Calculated properties

DFT-PBEsol gives CoFe in #38 (under biaxial strain of +1.2% in the (100) plane) a mean atomic volume of 11.0 Å³/atom. As measured, unstrained CoFe (Pm-3m) has a volume of 11.66 Å³/atom (diffraction).
DFT (LDA) gives NaAg in Fd-3m a mean atomic volume of 19.0 Å³/atom.
MACE-MPA-0+D3(BJ) (machine-learned potential) gives BaCaSn2O6 in #123 a mean atomic volume of 13.8 Å³/atom.
PET-OMat-S (machine-learned potential) gives BaLa3P3S in #187 a mean atomic volume of 33.5 Å³/atom.
PET-MAD-S 1.6 (machine-learned potential) gives Ag2InSn in #65 (under biaxial strain of -1% in the (010) plane) a mean atomic volume of 20.7 Å³/atom.
revTPSS gives CuAu-ordered Ga2PAs in #115 a mean atomic volume of 21.5 Å³/atom.
DFT-PBEsol gives vanadium(II) selenide in #63 a mean atomic volume of 16.7 Å³/atom. In the lab, VSe (P63/mmc) shows a volume of 16.59 Å³/atom (diffraction).
DFT-PBEsol gives TiNbAl6 in #12 (under biaxial strain of -3.6% in the (100) plane) a mean atomic volume of 14.7 Å³/atom.
Tersoff (force field) gives Ge2Si3 in #160 a mean atomic volume of 21.0 Å³/atom.
DFT-PBEsol predicts that MoSiC2 in #156 (+3% strain applied along the [0001] axis) has a mean atomic volume of 11.7 Å³/atom.
SevenNet-l3i5 (machine-learned potential) gives GeSb2Se2Te2 in #44 (at 0.5 GPa) a mean atomic volume of 29.5 Å³/atom.
PET-OMat-S+D3(BJ) (machine-learned potential) predicts that rhombohedral moly disulfide (at 1 GPa) has a mean atomic volume of 17.1 Å³/atom. Experimentally, MoS2 (R3m) at ambient pressure has a volume of 17.68 Å³/atom (diffraction).
MACE-MPA-0 (machine-learned potential) predicts that LiAu2N in #123 has a mean atomic volume of 18.1 Å³/atom.
DFT-PBE predicts that HfSi3O8 in #5 (+0.8% strain applied along the [001] axis) has a mean atomic volume of 18.5 Å³/atom.
DFT-PBEsol gives Ag5FBr4 in #139 (at 1.5 GPa) a mean atomic volume of 22.0 Å³/atom.
GFN1-xTB (tight binding) predicts that Ti3GaN4 in #156 has a mean atomic volume of 10.5 Å³/atom.